Computed values

Q: What does PBE+D3(BJ) give for W3S5Te (space group Cm)?
A: The calculated smallest direct gap is 1.636 eV.

Q: What does DFT (PBEsol) give for a V_P^{0} center (site 2 of 4) in GaAl3P4 (space group P1) (supercell of 32 atoms) (remark: doubtful: it relaxed to a cell whose proportions differ from the given one's by over 8%)?
A: The calculated widest gap in the density of states around EF is 0.939 eV and the calculated energy gap between occupied and unoccupied states is 0.000 eV.

Q: What does DFT (PBE) give for a (010)-oriented WMo2AlN4 surface (space group Cm) (7.7-Å-thick slab)?
A: The work function is 4.06 eV.

Task: estimate the DFT-LDA result for a Sb_Ge center (site 1 of 3) in SnSi2Ge3 (space group P3m1) (1 in every 12 substituted).
Answer: near-Fermi-level density of states (DOS, window half-width ≈ 0.4 eV) 0.165 states/eV per atom

Task: estimate the DFT (PBEsol) result for a (11-20)-oriented CoCuAl3 surface (space group P3m1) (4.0-Å-thick slab).
Answer: work function 4.55 eV

Q: What does HSE03 give for the (100) surface of O'3-NaNiO2 (space group C2/m) (10.0 Å film)?
A: The magnetic moment per atom is 0.25 Bohr magnetons per atom.

In the lab, HfN (Fm-3m) shows a work function of 3.7 eV.
Q: What does DFT (PBEsol) give for a (10-10)-oriented HfN surface (space group P6_3/mmc) (10.8-Å-thick slab)?
A: The work function is 3.87 eV.

Q: What does DFT (PBE) give for a (11-20)-oriented Nb3CN2 surface (space group P-6m2) (6.0-Å-thick slab)?
A: The near-Fermi-level density of states (DOS, window half-width ≈ 0.2 eV) is 0.613 states/eV per atom.

Task: estimate the r2SCAN meta-GGA result for GeSiC (space group P3m1).
Answer: near-Fermi-level density of states (DOS, window half-width ≈ 0.4 eV) 0.176 states/eV per atom

When HfO2 (Pbca) is measured, the volume is 11.04 Å³/atom (diffraction).
Q: What does DFT (PBE) give for HfO2 (space group Pbca)?
A: The average volume per atom is 11.8 Å^3/atom.

Q: What does DFT (PBEsol) give for the (110) surface of LaAlGe (space group I41md) (7.7 Å film)?
A: The work function is 3.38 eV.

Task: estimate the r2SCAN meta-GGA result for Si2CGe (space group Pmc21).
Answer: near-Fermi-level density of states (DOS, window half-width ≈ 0.4 eV) 0.070 states/eV per atom